{"formula": "tetragonal Cs2HgPBr6", "sg": "P4/mmm", "xc": "SevenNet-l3i5 (machine-learned potential)", "volume per atom [Å3/atom]": 34.5}
{"formula": "M'-YTaO4", "sg": "P2/c", "case": "at 2.5 GPa", "xc": "SevenNet-l3i5 (machine-learned potential)", "volume per atom [Å3/atom]": 12.4, "observed": "YTaO4 (P2/c) at ambient pressure: volume 12.25 Å³/atom (diffraction)"}
{"formula": "monoclinic YSc4GaN6", "sg": "Cm", "case": "(100) in-plane biaxial strain of -0.5%", "xc": "PBEsol", "volume per atom [Å3/atom]": 11.5}
{"formula": "trigonal In2Ga2N3As", "sg": "P3m1", "case": "at 4 gigapascals", "xc": "GFN1-xTB (tight binding)", "volume per atom [Å3/atom]": 15.6}